Computed values

Crystal, Symmetry, System, Method, Remark, Result, experimental value
trigonal GeHfO8Si2, "P3m1, #156", -, PBE, -, ΔE_f -2.60 eV/atom, -
Ge3Si2C, P3m1, -1% biaxial strain in the (11-20) plane, GFN1-xTB (tight binding), -, "DOS near E_F (about ±0.2 eV) 0.128 states/eV per atom; E(ε) − E(0) 1.222 meV/atom; average in-plane normal stress (+ tensile, − compressive) -1.089 GPa", -
trigonal AlBN2, "P3m1, #156", -, rev-vdW-DF2, -, a-axis lattice constant 2.799 Å; lattice parameter c 14.41 Å; crystal density 3.353 g cm⁻³; average nearest-neighbor distance 1.716 Å, -
orthorhombic Br2Cd3Cl2F2, "Fmmm, #69", "+1% uniaxial strain along [001], other dimensions held", LDA, -, CBM effective mass 0.28 m0, -
hexagonal AlCo2Cu, "P-6m2, #187", -, EAM (force field), -, bulk elastic modulus 99 GPa, -
tetragonal F4MnNa2, "I4/mmm, #139", -, r²SCAN+rVV10, doubtful: it includes the strain energy of another functional's geometry, ΔE_f -2.88 eV/atom, -
rhombohedral C2In4Sn, "R3m, #160", -, vdW-DF-cx, -, DOS near E_F (about ±0.2 eV) 0.305 states/eV per atom, -
Li6CoB4O10, P-1, -, PBE+U, -, cell volume per atom 9.7 A^3/atom, -
trigonal FeN2Sn, "P3m1, #156", -, LDA, -, cell volume per atom 12.5 A^3/atom, -
rhombohedral Al2As2Mg, "R-3m, #166", -, PET-MAD-S 1.6 (machine-learned potential), -, wavenumber of the lowest-lying optical phonon at the Brillouin zone centre (negative if imaginary) 83.89 cm-1, -
tetragonal AgMg2Pd, "P4/mmm, #123", +2.4% biaxial strain in the (110) plane, PBE, -, calculated bandgap energy 0.00 eV, -
trigonal AsInNb2S4, "P-3m1, #164", -, PBEsol, doubtful, DOS near E_F (about ±0.2 eV) 0.381 states/eV per atom, -
orthorhombic AuCuMg2Si2, "F222, #22", -, AM05, -, calculated bandgap energy 0.00 eV, -
orthorhombic HfN2Zr, "Pmmn, #59", -, PBEsol, -, cell volume per atom 11.6 A^3/atom, -
4H-ZnS, P63mc, +0.8% biaxial strain in the (10-10) plane, PET-OMat-S+D3(BJ) (machine-learned potential), -, cell volume per atom 19.7 A^3/atom, "unstrained ZnS (4-layer polytype, P63mc): volume 19.81 Å³/atom (diffraction)"
orthorhombic CoFeNiPd, "Pmmm, #47", -, EAM (force field), -, wavenumber of the lowest-lying optical phonon at the Brillouin zone centre (negative if imaginary) 150.1 cm-1, -
trigonal AlGaInN3, "P3m1, #156", -, MACE-MPA-0 (machine-learned potential), -, bulk elastic modulus 156 GPa, -
orthorhombic Al3Pd5, "Pbam, #55", -3% biaxial strain in the (010) plane, PET-OMat-S (machine-learned potential), -, cell volume per atom 14.2 A^3/atom, -
rhombohedral antimony(III) telluride, "R-3m, #166", -2% biaxial strain in the (0001) plane, PBE+D3(BJ), without LO-TO splitting, maximum zone-center phonon frequency (no LO-TO splitting) 175 cm-1, "unstrained Sb2Te3 (rhombohedral, R-3m): highest zone-centre phonon 165 cm⁻¹ (Raman spectroscopy)"
orthorhombic HfO8SiSn2, "Pmmm, #47", -, r²SCAN, -, CBM effective mass 0.32 m0, -
orthorhombic GeO4Sn, "Cmmm, #65", "+2% biaxial strain in the (001) plane, other dimensions held", PBEsol+D3(BJ), without LO-TO splitting, maximum zone-center phonon frequency (no LO-TO splitting) 731 cm-1, -
monoclinic GeSiTiZr, "Pm, #6", -, PBEsol, -, ΔE_f -0.83 eV/atom, -
trigonal antimony(III) oxide, "P-3m1, #164", -, AM05, doubtful: the cell is unstable against strain in DFT, Hill-averaged shear modulus G_H 38.23 GPa; VRH Young's modulus 104.3 GPa; elastic modulus C11 190.1 GPa; elastic modulus C12 122.8 GPa; elastic modulus C13 101.5 GPa; elastic modulus C33 142.1 GPa, -
trigonal Ge2Te5V2, "P-3m1, #164", -, HSE03, -, max. atomic spin moment m_s 2.097 μB, -